Na5TlCo2Hf2V6O24 (C2) by HSE => calculated min. direct gap 3.65 eV
Ba1 Cu1 La1 S3 (Pnma), (100)-oriented surface by r²SCAN => surface energy γ 0.57 J m-2
CaIn2Se4 (Fddd), (121) surface by r²SCAN+rVV10 => surface energy γ 0.50 J m-2
As1 In2 K1 Se2 (R3m) by r²SCAN+rVV10 => net spin moment 0.00 μB per atom
Al1 C2 Cl1 Nb2 Sc2 (P6<sub>3</sub>/mmc) by GGA-PBEsol => net spin moment 0.00 μB per atom
Ge1 Hf1 Ni1 (Pnma), (101)-oriented surface, spin polarization neglected by r²SCAN => surface energy γ 2.04 J m-2
Bi6 Ge4 Ni1 Te18 Tl1 (P-3m1), spin polarization neglected by r²SCAN+rVV10 => D<sub>calc</sub> 6.42 g cm⁻³, cohesion energy 2.94 eV atom⁻¹, total DOS at the Fermi energy 0.297 per eV per atom
B2 Cd1 Hg1 Pt4 (I-42m) by GGA-PBEsol => average volume per atom 18.2 Å^3/atom
O3 Tl1 V1 (P2<sub>1</sub>/m) by HSE => calculated min. direct gap 3.23 eV
Mo2 O4 Zn1 (Pmma) by r²SCAN+U => net spin moment 0.00 μB per atom
Al1 Ca1 Na1 O6 Te1 (R3) by HSE => calculated band gap 4.27 eV
O3 Rb2 Si1 (Cmcm) by r²SCAN => average volume per atom 18.4 Å^3/atom; vs observed: O3 Rb2 Si1 (P21/c): volume 19.01 Å³/atom (diffraction)
C6 Ga3 Hf10 Pb1 Sn1 (P3m1) by GGA-PBEsol => G 100 GPa, modulus of elasticity 242 GPa
Y4Rh3 (I-43d), (110) surface by r²SCAN => surface energy γ 1.25 J m-2
O8 Si1 Sn6 (P6<sub>3</sub>mc) by HSE => calculated band gap 2.58 eV
Ir2 La1 O6 (P-31m) by r²SCAN => maximum magnetic moment on an individual atom 0.63 μB, magnetisation μ<sub>0M</sub> 0.00 T, energy gain of the FM state over the most stable alternative spin configuration -7 meV per magnetic atom
Ca5 Sn1 Te6 (P-3m1) by HSE06+D3 => calculated band gap 1.59 eV
Ga4 Gd12 O23 (Pm) by HSE => calculated band gap with SOC 3.23 eV
Ba2AgO3 (Pbcm) by r²SCAN => average volume per atom 18.2 Å^3/atom
B31 C1 N31 Ti1 (R3m) by r²SCAN => K<sub>0</sub> 374 GPa
Gd3Ga5O12 (Ia-3d), U: 5, valence: 3 by r²SCAN+U, with Gd³⁺ and U = 5 eV => top of the occupied 4f states (r2SCAN+U) -4.5 eV, bottom of the unoccupied 4f states (r2SCAN+U) 7.3 eV
O12 Pb3 Sc4 (P-1) by r²SCAN => D<sub>calc</sub> 6.96 g cm⁻³, energy relative to the most stable decomposition products 23 meV per atom
SiTe2 (P-3m1) by vdW-DF-cx => formation energy from the elements 0.03 eV atom⁻¹
Al1 Ta1 Zn2 (P4/mmm), (001)-oriented surface by r²SCAN => surface energy γ 2.05 J m-2